First-principles data

Crystal	Space group	System	measured	Method	Atomic volume [Å³ per atom]
potassium aluminum molybdenum oxide (KAlMo2O8)	P-3m1, #164	at 1.5 GPa	-	PET-OMAD-S (machine-learned potential)	15.1
Sc4GaN5	R-3m	-	-	PET-OMAD-S (machine-learned potential)	10.8
lithium gold sulfide (LiAuS)	Fddd, #70	-	volume = 18.69 Å³/atom (153 K, diffraction)	PBE	19.5
15R-ZnS	R3m, #160	-	volume = 19.85 Å³/atom (15-layer polytype, diffraction)	Stillinger-Weber (force field)	19.7
face-centered cubic Ti	-	-	Ti (P63/mmc): volume = 17.64 Å³/atom (diffraction)	revPBE	17.8
ordered Hf0.25Ti0.75O2	P-4m2, #115	-	-	PBEsol	12.0
zirconium niobium tantalum silicide (ZrNbTa2Si4)	Pmmm, #47	-	-	PBEsol	15.9
MnCoNi6	P4/mmm	-	-	PBE	11.2
iron nickel oxide (FeNi2O4)	Fd-3m, #227	(001) biaxial strain, ε = +0.5%	-	MACE-MPA-0 (machine-learned potential)	10.5
lithium vanadium nickel oxide (Li3V3NiO8)	C2, #5	-	-	PBE+U	9.9
yttrium oxide (Y2O3)	P21/m, #11	(010) biaxial strain, ε = -0.75%	unstrained Y2O3 (Ia-3): volume = 15.07 Å³/atom (298 K, diffraction)	LDA	12.9
La4AgAuCu2Se8	P2, #3	uniaxial [010] strain of -1.5%	-	PET-OMat-S (machine-learned potential)	24.8